DFT results

- ordered Mg0.25Zn0.75S(331) in P-43m, #215: r²SCAN+rVV10 (remark: may be polar) E_surf 0.90 J m-2
- IrOs4 in I4/m, #87: r²SCAN bulk elastic modulus 411 GPa; vs lab value: Ir0.2Os0.8 (alloy, P63/mmc): bulk modulus 420 GPa (synchrotron powder XRD in a diamond anvil cell)
- Cs6NbSb3 in P2_1/m, #11: r²SCAN+rVV10 heat of formation -0.46 eV atom⁻¹
- Ir2Ni29O32 in R-3m, #166: r²SCAN+U largest atomic magnetic moment 1.68 μB, magnetic polarization J 0.04 T, energy of the lowest non-ferromagnetic order relative to the ferromagnetic state -100 meV per magnetic atom
- CaInMgSe8Y3(010) in Pmn2_1, #31: r²SCAN+rVV10 E_surf 0.61 J m-2
- AsGaSeSi in R3m, #160: r²SCAN shear modulus 18 GPa, Young's modulus (Y) 43 GPa
- In2Ge2O7 in Fd-3m: r²SCAN heat of formation -1.84 eV atom⁻¹
- AlH3Mo3N8OSi2(010) in Cm, #8: r²SCAN+D4 E_surf 3.22 J m-2